When ScInN2 (C2/m) is calculated with DFT-PBEsol, the calculated minimum direct band gap is 1.422 eV.

When the fcc Co (1 1 1) surface (6.1 Å thick) is calculated with DFT-PBE, the surface energy σ is 2.2 J/m². Experimentally, Co (Fm-3m) has a mean surface energy of 2.282 J/m² (high temperature, near melting point).

When a two-dimensional crystal of ordered PtS0.5Te0.5 (R3m) (thickness of 3 layers) is calculated with PBE+D3(BJ) (remark: doubtful), the WF is 4.5 eV.

We ran DFT-HSE06 on a Pb-for-Al substitution in ordered ScIn0.5Al0.5O3 (R3) (1-in-4 replacement) and found that its calculated gap between the highest occupied and lowest unoccupied levels is 1.106 eV, its net μ_spin per cell is 1 μ_B and its largest on-site spin moment is 0.153 μ_B.

We ran DFT-PBEsol on a P-for-C substitution in HfZr2CN2 (P-3m1) (1-in-4 replacement) and found that its N(E) within ~0.4 eV of EF is 0.306 states/eV per atom.

When an In-for-Si substitution (8-fold site) in ZrCuSi2 (P4/nmm) (1-in-16 replacement) is calculated with DFT-PBE, the N(E) within ~0.4 eV of EF is 0.369 states/eV per atom.

When an In-for-Hf substitution (site 1 of 2) in Hf2TiVO8 (Pm) (1-in-4 replacement) is calculated with r2SCAN+rVV10 (remark: doubtful: it includes the strain energy of another functional's geometry), the substitution energy E_sub is 5.8 eV.

We ran HSE06@PBE on the alpha-NaFeO2-type KBiS2 (10-10) surface (7.2 Å thick) and found that its calculated energy gap is 1.1 eV. Experimentally, bulk KBiS2 (R-3m) has a band gap of 1.55 eV (powder, diffuse reflectance).

When a neutral missing N atom in Ba2N (R-3m) (36-site supercell) is calculated with r2SCAN+D3(BJ), the N(E) within ~0.4 eV of EF is 0.561 states/eV per atom.

When HfPtS2Se2 (Pm) is calculated with DFT-r2SCAN, the effective mass of electrons is 0.51 m_0.

We ran DFT-PBEsol on a P-for-O substitution (next to 3 Cd and 1 Zn) in CdZn2O3 (P6_3mc) (1-in-18 replacement) and found that its net μ_spin per cell is 1 μ_B and its largest on-site spin moment is 0.277 μ_B.

When the YSc4N5 (1 1 0) surface (I4/mmm) (4.6 Å thick) is calculated with PW91 (remark: doubtful: it includes the strain energy of another functional's geometry), the surface energy σ is 1.1 J/m².

We ran vdW-DF-cx on a Ge-for-Ga substitution in Li2AuGa (F-43m) (1-in-8 replacement) (remark: doubtful: it includes the strain energy of another functional's geometry) and found that its substitution energy E_sub is 0.0 eV.

When the Na3In2CoO6 (0 1 0) surface (C2/m) (4.7 Å thick) is calculated with DFT-HSE06, the ionization potential (IP) is 5.4 eV.

When the Rb2Pd3Se4 (0 1 0) surface (Fddd) (11.1 Å thick) is calculated with revPBE (remark: doubtful: it includes the strain energy of another functional's geometry), the surface energy σ is 0.6 J/m².

When LuFeAlO4 (Cm) is calculated with DFT-PBE, the largest on-site spin moment is 3.543 μ_B.

When a (110)-cut slab of AlN (roughly 11 angstroms thick) is calculated with PW91, the electron affinity is 3.0 eV.

When ordered Sr2ScTa0.5Nb0.5O6 (I4/mmm) is calculated with optB86b-vdW (remark: doubtful), the hole effective mass (harmonic mean over directions) is 1.559 m_0.

We ran DFT (LDA) on a two-dimensional crystal of WSeTe (P-3m1) (thickness of 4 layers) and found that its energy of cleavage is 0.2 J/m².

We ran r2SCAN+rVV10 on the Pt3Se4Te2 (0 1 0) surface (C2/m) (7.7 Å thick) and found that its calculated energy gap is 0.0 eV.

We ran PBE+D3(BJ) on Ca3GeO (Imma) (remark: doubtful: it includes the strain energy of another functional's geometry) and found that its E_f is -1.7 eV per atom.

When a sheet of ZrSSe is calculated with GFN1-xTB (tight binding), the calculated largest gap near EF is 0.773 eV and the calculated gap between the highest occupied and lowest unoccupied levels is 0.773 eV.

When Y6ScGaN8 (C2/m) is calculated with DFT-PBEsol, the bulk modulus B0 is 174 GPa.

When SnGe2SeTe2 (Cm) is calculated with PET-OMat-S (machine-learned potential), the polycrystalline shear modulus in the Voigt-Reuss-Hill approximation is 15.79 GPa, the modulus of elasticity (Hill average) is 40.16 GPa, the νH is 0.272, the longitudinal wave speed cL in a polycrystal is 2.943 km/s, the polycrystalline transverse sound velocity is 1.648 km/s and the θD from elastic constants is 178.8 K.

We ran EAM (force field) on Fe2CoNiAl4 (P4/mmm) and found that its cell volume per atom is 13 Å3/atom.

When a neutral Si vacancy (site 7 of 9) in GeSi3 (P3m1) (36-atom cell, Si-rich) is calculated with TPSS (remark: doubtful: it includes the strain energy of another functional's geometry), the defect formation energy is 3.3 eV.

When the NiCo2Ge2 (11-20) surface (P3m1) (5.7 Å thick) is calculated with PW91 (remark: doubtful: it includes the strain energy of another functional's geometry), the surface energy σ is 1.5 J/m².

We ran DFT-PBEsol on neutral interstitial H in ordered Mg0.5Zn0.5Al2O4 (F-43m) (28-site supercell) and found that its net μ_spin per cell is 1 μ_B and its largest on-site spin moment is 0.297 μ_B.

When a (010)-cut slab of CoFe (thickness ≈ 10 Å, indexed as {110} in the underlying cubic cell) is calculated with PW91, the N(E) within ~0.2 eV of EF is 0.908 states/eV per atom, the spin polarization near EF is -62.79 % and the largest on-site spin moment is 2.804 μ_B.

We ran PET-OMat-S (machine-learned potential) on a neutral missing P atom (next to 3 Cd, 4 Li and 1 Zn) in ordered LiCd0.5Zn0.5P (R3m) (24-atom cell, μi = μi(pure element)) and found that its defect formation energy is 2.0 eV.

We ran PBE+D3(BJ) on TiSe2 (C2/m) and found that its N(E) within ~0.4 eV of EF is 0.328 states/eV per atom, its direction-averaged Drude plasma frequency is 2.821 eV and its direction-averaged ρλ is 30.12 10⁻¹⁶ Ω m². Experimentally, TiSe2 (P-3m1) has a plasma energy of 0.992 eV (single crystal, in the basal plane, 300 K, Drude-Lorentz fit to infrared reflectance).

When the ordered Ga0.8Al0.2Sb (11-20) surface (R3m) (4.3 Å thick) is calculated with PBE0, the calculated minimum direct band gap is 2.525 eV. In experiments on Ga0.8Al0.2Sb (alloy, F-43m), the band gap is 0.94 eV (300 K, cast ingot, p-type 8.6e17 to 2.8e18 cm-3, optical).